Calculated properties

According to PBE+U, sodium vanadium fluoride (Na₄VF₇) (#1) has a mean atomic volume of 17.5 Å³ per atom. According to SevenNet-0 (machine-learned potential), CrZrCN (#160) (biaxially strained by -0.5% in the (0001) plane) (remark: not the ground state) has a mean atomic volume of 10.6 Å³ per atom. At the PET-MAD-S 1.6 (machine-learned potential) level, nickel copper antimonide (NiCu₈Sb₃) (#119) (under uniaxial strain of -1% in the [001] direction) shows a mean atomic volume of 14.2 Å³ per atom. According to PET-OMAD-S (machine-learned potential), GeSe (germanium monoselenide) (#186) (2 GPa) has a mean atomic volume of 25.5 Å³ per atom. Experimentally, GeSe (Pnma) at ambient pressure has a volume of 22.57 Å³/atom (diffraction). At the rigid-ion Morse (force field) level, Ba2SrZr2SnO9 (P3m1) (+2% biaxial strain in the (0001) plane) shows a mean atomic volume of 14.7 Å³ per atom. According to PET-MAD-S 1.6 (machine-learned potential), tin arsenide (Sn₄As₃) (#166) has a mean atomic volume of 25.6 Å³ per atom. In experiments on it, the volume is 24.76 Å³/atom (diffraction). According to PET-OMAD-S (machine-learned potential), zinc-blende aluminium phosphide (#216) has a mean atomic volume of 20.5 Å³ per atom. At the MACE-MPA-0 (machine-learned potential) level, Ti2NbN3 (C2/m) (-3% biaxial strain in the (001) plane) shows a mean atomic volume of 9.7 Å³ per atom. According to PET-OMat-S+D3(BJ) (machine-learned potential), yttrium scandium nitride (Y₃Sc₄N₇) (#12) (biaxially strained by -2.4% in the (001) plane) has a mean atomic volume of 12.1 Å³ per atom. According to DFT (r2SCAN), WN (P63mc) has a mean atomic volume of 11.7 Å³ per atom. Measurements on WN (P-6m2) find a volume of 10.23 Å³/atom (diffraction). At the DFT (PBEsol) level, zirconium titanium platinum silicide (ZrTi₂PtSi₄) (#6) (biaxially strained by -1% in the (001) plane) shows a mean atomic volume of 15.4 Å³ per atom. At the DFT (PBE) level, intermetallic Li₂Ni₅Ga₃ (#63) shows a mean atomic volume of 12.9 Å³ per atom. According to PBE+D3(BJ), Ga₄Te₂SeS (#156) has a mean atomic volume of 26.5 Å³ per atom. At the DFT (PBE) level, scheelite-type strontium tungstate (2 GPa) shows a mean atomic volume of 14.8 Å³ per atom. At the MACE-MPA-0 (machine-learned potential) level, Mg2GeSnO6 (Cc) (+0.5% biaxial strain in the (100) plane) shows a mean atomic volume of 13.3 Å³ per atom. According to CHGNet 0.3.0 (machine-learned potential), ordered Si₀.₅Ge₀.₅ (#11) (biaxially strained by -2.4% in the (001) plane) has a mean atomic volume of 21.7 Å³ per atom.